Computed values

| Compound | Symmetry | System | Theory | Remark | Result | measured |
|---|---|---|---|---|---|---|
| L21 Ni₂MnGa | - | uniaxial [111] strain of -1.5% | GGA-PBE | - | DOS within ~0.2 eV of EF 0.674 states/eV per atom; ⟨vF⟩ 4.214 10⁵ m/s; spin polarisation near the Fermi level -33.04 %; maximum local spin moment 3.188 μB | unstrained Ni2MnGa (L2_1 austenite, Fm-3m): ordered moment 3.84 μB (for Mn, neutron diffraction) |
| L12 PtAu₃ | - | uniaxial [111] strain of +0.5% | r²SCAN | doubtful: the k-mesh, or the interpolation on it, may be too coarse | DOS within ~0.2 eV of EF 0.439 states/eV per atom; ⟨vF⟩ 7.199 10⁵ m/s | - |
| HfNi2Si2 | I4/mmm | -1.2% biaxial strain in the (001) plane | GGA-PBE | - | DOS within ~0.2 eV of EF 0.560 states/eV per atom; ΔE vs. the undeformed cell 2.701 meV atom⁻¹; mean in-plane stress (negative in compression) -2.683 GPa | - |
| epsilon-FeSi-type NiSi | - | biaxial ε∥ = +0.8%, (001) plane | GGA-PBE | - | DOS within ~0.2 eV of EF 0.342 states/eV per atom; ΔE vs. the undeformed cell 0.885 meV atom⁻¹; mean in-plane stress (negative in compression) 1.295 GPa | - |
| PdNi₃Si₄ | No. 6 | biaxial ε∥ = -1%, (100) plane | GGA-PBE | - | DOS within ~0.2 eV of EF 0.309 states/eV per atom; mean in-plane stress (negative in compression) -1.914 GPa | - |
| BaSrRu2O6 | Imm2 | +6.75% shear strain between [001] and [100] | GGA-PBE | - | DOS within ~0.2 eV of EF 0.460 states/eV per atom; spin polarisation near the Fermi level -23.20 %; maximum local spin moment 1.328 μB; ΔE vs. the undeformed cell 11.88 meV atom⁻¹; shear stress σs 4.590 GPa | - |
| rock-salt CrN | Fm-3m | - | GGA-PBEsol | not the ground state | DOS within ~0.2 eV of EF 1.263 states/eV per atom; ⟨vF⟩ 2.165 10⁵ m/s; spin polarisation near the Fermi level 68.91 %; maximum local spin moment 2.198 μB | ordered moment 2.4 μB (for Cr, in the orthorhombic phase below the Néel point, by neutron diffraction) |
| SnMoSe4 | - | sheet, +2.4% uniaxial strain in its plane, at right angles to a shortest lattice vector | r²SCAN | - | DOS within ~0.2 eV of EF 0.306 states/eV per atom; σ2D (uniaxial, tensile positive) 1.465 N/m | - |
| CoI₂ | - | 2D sheet | PW91 | - | DOS within ~0.2 eV of EF 0.818 states/eV per atom; spin polarisation near the Fermi level 99.91 %; maximum local spin moment 0.898 μB | - |
| NbVN₂ | No. 25 | - | GGA-PBE | - | DOS within ~0.2 eV of EF 0.136 states/eV per atom; GH 224.5 GPa; isotropic Young's modulus in the Voigt–Reuss–Hill (VRH) scheme 543.2 GPa; ν_VRH 0.210; isotropic aggregate VP 9.179 km s⁻¹; polycrystalline transverse sound velocity 5.561 km s⁻¹ | - |
| Ca₂FeNbO₆ | No. 25 | - | WC | - | DOS within ~0.2 eV of EF 0.241 states/eV per atom; spin polarisation near the Fermi level -48.36 %; maximum local spin moment 3.192 μB | - |
| ZrMoCN | P3m1 | - | GGA-PBEsol | - | DOS within ~0.2 eV of EF 0.686 states/eV per atom; ⟨vF⟩ 3.276 10⁵ m/s | - |